DFT results

Experimentally, unstrained LaAlO3 (R-3c) has a band gap of 5.6 eV (single crystal, optical measurement). According to HSE06@PBE, lanthanum aluminate (LaAlO3) [Imma] (+2.4% (001) biaxial strain) has a calculated E_gap of 5.46 eV.
Experiment gives AlSb (F-43m) a band gap of 1.63 eV (300 K, bulk). At the RPBE level, aluminum antimonide (AlSb) shows a calculated E_gap of 1.28 eV.
At the GW (G0W0 from PBE) level, TaNbO5 [Pm] shows a calculated E_gap of 2.95 eV.
According to PBEsol, MgCdTe2 [P3m1] (-1.5% (0001) biaxial strain) has a calculated E_gap of 1.31 eV.
As measured, BaTiO3 (P4mm) has a band gap of 3.3 eV (n-type). According to PW91, rhombohedral BaTiO3 [R3m] (+3% biaxial strain in the (0001) plane) has a calculated E_gap of 2.62 eV.
According to LDA, a two-dimensional crystal of Re2S3Se has a calculated E_gap of 0.00 eV.
According to PBE, PdHgPb4 [I422] (uniaxial [001] strain of +2%, laterally clamped) has a calculated E_gap of 0.00 eV.
According to PW91, Ga5AlSb6 [P3m1] has a calculated E_gap of 0.00 eV.
As measured, MgO (Fm-3m) has a band gap of 7.5 eV (cubic). At the optB88-vdW level, MgO [Fm-3m] shows a calculated E_gap of 4.51 eV.
According to rev-vdW-DF2, rock-salt TaC [Fm-3m] (-1% uniaxial strain along [111]) has a calculated E_gap of 0.00 eV.
At the LDA level, Ga2AlAsSb2 [P3m1] (+0.5% biaxial strain in the (0001) plane) shows a calculated E_gap of 0.00 eV.
According to LDA, a two-dimensional crystal of iron(II) bromide (FeBr2) (+3% equibiaxial in-plane strain) has a calculated E_gap of 0.00 eV.
Experiment gives Ta2O5 (Amm2) a band gap of 4.0 eV (powder, diffuse reflectance). At the PBEsol+U level, B-tantalum pentoxide [C2/c] shows a calculated E_gap of 3.04 eV.
According to PW91, KLiNb2O6 [R3] has a calculated E_gap of 2.64 eV.
According to PBEsol, Fe2IrNi2 [R-3m] (remark: not the ground state) has a calculated E_gap of 0.00 eV.
Experimentally, K2SiF6 (Fm-3m) has an optical gap of 9.6 eV (powder, 7.3 K, exciton peak in synchrotron VUV luminescence excitation spectrum). According to HSE06@PBE, cubic potassium hexafluorosilicate has a calculated E_gap of 9.42 eV.
When ZrO2 (Fm-3m) is measured, the band gap is 5.8 eV (cubic fluorite, indirect). According to PBEsol, cubic ZrO2 [Fm-3m] has a calculated E_gap of 3.32 eV.
At the HSE06@PBE level, B4SbP3 [P-43m] (+3% (110) biaxial strain) shows a calculated E_gap of 1.30 eV.
According to LDA, GaBNP [P3m1] has a calculated E_gap of 0.46 eV.
According to HSE06@PBE, CdZnSn2O6 [R3] has a calculated E_gap of 2.94 eV.
According to AM05, CdZnS2 [R3m] (-1.5% biaxial strain in the (10-10) plane, other dimensions held) has a calculated E_gap of 1.36 eV.
At the PBE level, InGa3As2Sb2 [Pm] ((001) biaxial strain, ε_∥ = -3%, ε_⊥ = 0) shows a calculated E_gap of 0.00 eV.
When BN (P63/mmc) is measured, the band gap is 6.4 eV (hexagonal, approximate). According to GW (G0W0 from PBE), boron nitride (BN) [P63/mmc] has a calculated E_gap of 5.26 eV.
At the HSE06 level, NiFe7N2 [P4/mmm] shows a calculated E_gap of 0.00 eV.
At the revPBE level, PdPt3Ge2Si2 [Pm] (+1.2% (001) biaxial strain) shows a calculated E_gap of 0.00 eV.
According to WC, Ti2SiGe [C2/m] (-2.4% biaxial strain in the (010) plane) has a calculated E_gap of 0.00 eV.
In experiments on ZnTe (zincblende, F-43m), the band gap is 2.3 eV. According to r2SCAN+rVV10, rocksalt zinc telluride has a calculated E_gap of 0.00 eV.
According to LDA, CdHg3Se2Te2 [Pm] (-1.2% (001) biaxial strain) has a calculated E_gap of 0.00 eV.
As measured, unstrained Ba2ZrTiO6 (alloy, Pm-3m) has a band gap of 3.3 eV (diffuse reflectance). At the PBEsol level, Ba2ZrTiO6 [Amm2] (-1.5% (001) biaxial strain) shows a calculated E_gap of 2.79 eV.
At the HSEsol level, GeBiSb3Te7 [P3m1] (remark: doubtful: the step to a band edge, which was taken from another method's bands, may not hold here) shows a calculated E_gap of 0.38 eV.
At the PBE level, Mg4VN4 [P-43m] ((001) biaxial strain, ε_∥ = +2.4%, ε_⊥ = 0) shows a calculated E_gap of 0.00 eV.
According to HSE06, CaFBr [P4/nmm] (fixed CaFCl cell) has a calculated E_gap of 6.04 eV.